First-principles data

Task: estimate the RPBE result for FeNi₂ (No. 65) (+1.5% biaxial strain parallel to (100)).
Answer: net magnetization 1.37 μB per atom
In experiments on unstrained FeNi2 (alloy, Fm-3m), the saturation moment per atom is 1.444 μB (2 K, SQUID).

Task: estimate the HSE06@PBE result for a 2D slab of Ga₃TeS₂ (uniaxially strained in-plane by +0.75%, normal to a shortest lattice vector).
Answer: theoretical E_gap 2.33 eV

Task: estimate the PBE+D3(BJ) result for W3MoS2Te6 (Pm) (+2% biaxial strain in the (001) plane, other dimensions held).
Answer: density of states within about 0.4 eV of the Fermi energy 0.325 states/eV per atom, ΔE vs. the undeformed cell 10.85 meV per atom and avg. in-plane stress (+ = tension) 3.711 GPa

Q: What does r²SCAN give for V₂CrMnO₆ (No. 11)?
A: The net magnetization is 1.10 μB per atom.

Q: What does PBE give for rock-salt erbium antimonide (+2% biaxial strain parallel to (111))?
A: The average volume per atom is 30.8 Å³/atom.
In experiments on unstrained ErSb (Fm-3m), the volume is 28.46 Å³/atom (diffraction).

Task: estimate the PBE+D3(BJ) result for Mo2SSe3 (P-3m1).
Answer: CBM effective mass 0.59 m_e

Task: estimate the HSE06 result for a 2D slab of ZrPb₃S₈.
Answer: theoretical E_gap 0.66 eV

Q: What does PET-MAD-S 1.6+D3(BJ) (machine-learned potential) give for CdI2-type magnesium bromide (+1% biaxial strain parallel to (0001), zero out-of-plane strain)?
A: The ΔE vs. the undeformed cell is 1.304 meV per atom and the avg. in-plane stress (+ = tension) is 0.775 GPa.

Q: What does LAK give for BaSrZr₂O₆ (No. 25) (+1.5% biaxial strain parallel to (001))?
A: The CBM effective mass is 0.55 m_e.

Q: What does PBEsol give for copper(I) sulfide (No. 141) (+1.5% biaxial strain parallel to (001))?
A: The relative change in the (001) interplanar spacing is -1.897 %.

Task: estimate the r²SCAN0 result for ordered Mg₀.₇₅Zn₀.₂₅S (No. 221) (-0.75% biaxial strain parallel to (001)) (remark: doubtful: the step to a band edge, which was taken from another method's bands, may not hold here).
Answer: theoretical direct gap E_g,dir 2.427 eV

Task: estimate the PBE result for PdNi2C2 (Cmcm).
Answer: net magnetization 0.00 μB per atom

Task: estimate the PBEsol result for Mn₂HgSeTe₂ (No. 156) (remark: not the ground state).
Answer: highest spin magnetic moment among all atomic sites 4.326 Bohr magnetons

Task: estimate the EAM (force field) result for TiCuAl₄ (No. 38) (+1% biaxial strain parallel to (001)).
Answer: average volume per atom 16.3 Å³/atom

Task: estimate the PET-MAD-S 1.6 (machine-learned potential) result for BC8 germanium (under 2.5 GPa pressure).
Answer: ΔH relative to R3̄ -16.32 meV per atom

Task: estimate the PBE0 result for RbKBrI (No. 123) (+1.2% biaxial strain parallel to (001)).
Answer: theoretical direct gap E_g,dir 5.669 eV

Task: estimate the MACE-MPA-0 (machine-learned potential) result for Mn₂Co₄GaSi (No. 166).
Answer: lowest Γ-point phonon frequency excluding acoustic modes (imaginary reported as negative) 133.4 cm^-1

Q: What does SevenNet-l3i5+D3(BJ) (machine-learned potential) give for TaNbO5 (Pmm2) (+2% biaxial strain in the (001) plane)?
A: The average volume per atom is 13.0 Å³/atom.

Q: What does PBEsol give for LuNi5 (P6/mmm) (+1.2% biaxial strain in the (11-20) plane)?
A: The theoretical E_gap is 0.00 eV.

Task: estimate the PBEsol result for Ga₃As₂Sb (No. 156).
Answer: arithmetic mean of the Voigt and Reuss shear moduli 36.20 GPa, Hill-averaged Young's modulus 90.77 GPa, elastic modulus C11 113.3 GPa, elastic modulus C12 38.73 GPa, elastic modulus C13 30.27 GPa and elastic modulus C33 128.0 GPa

Q: What does MACE-MPA-0 (machine-learned potential) give for Cu₂InGaO₄ (No. 164) (+2.4% biaxial strain parallel to (0001), zero out-of-plane strain)?
A: The ΔE vs. the undeformed cell is 11.53 meV per atom and the avg. in-plane stress (+ = tension) is 5.583 GPa.

Task: estimate the PBEsol result for LuCuAsI (No. 156).
Answer: density 7.018 g/cc, mean distance to the closest neighbouring atom 2.483 angstrom, unit-cell edge length a 4.206 angstrom, lattice constant c 6.801 angstrom and first-shell ⟨d⟩ at the As site 2.286 angstrom

Task: estimate the MACE-MPA-0 (machine-learned potential) result for Pt3GeSi (Cmcm) (remark: without LO-TO splitting).
Answer: top zone-centre optical mode 287 cm^-1

Task: estimate the PBE result for SnSi₅C₆ (No. 8).
Answer: theoretical direct gap E_g,dir 2.710 eV

Task: estimate the rev-vdW-DF2 result for lithium gallium telluride (No. 160).
Answer: theoretical E_gap 0.00 eV
Experimentally, LiGaTe2 (chalcopyrite, I-42d) has a band gap of 2.31 eV.

Task: estimate the EAM (force field) result for Ti₃Cu₂Al₂ (No. 107) (-3% biaxial strain parallel to (001)) (remark: doubtful: it relaxed to a cell whose proportions differ from the given one's by over 8%).
Answer: ΔE vs. the undeformed cell 7.185 meV per atom and avg. in-plane stress (+ = tension) -2.764 GPa

Q: What does PBE+U give for BaCu3Cr4O12 (R-3)?
A: The net magnetization is 0.25 μB per atom.

Task: estimate the LDA result for SrWO₂Se (No. 123).
Answer: density of states within about 0.2 eV of the Fermi energy 0.548 states/eV per atom

Task: estimate the Buckingham (force field) result for rutile titanium dioxide.
Answer: relative energy E_rel (reference: P3121 structure) -517.9 meV per atom

Task: estimate the HSE06@PBE result for PbSiC₂ (No. 156) (in the SnSiC₂ lattice).
Answer: theoretical direct gap E_g,dir 2.013 eV

Q: What does PBEsol give for RuCo (R-3m) (on the lattice of RuIr)?
A: The mean distance to the closest neighbouring atom is 2.684 angstrom and the average distance from the Co site to its 12 nearest neighbors is 2.686 angstrom.

Q: What does SevenNet-l3i5 (machine-learned potential) give for Cr₂Ga (No. 139) (in the Cr₂Al lattice)?
A: The lowest Γ-point phonon frequency excluding acoustic modes (imaginary reported as negative) is 103.7 cm^-1.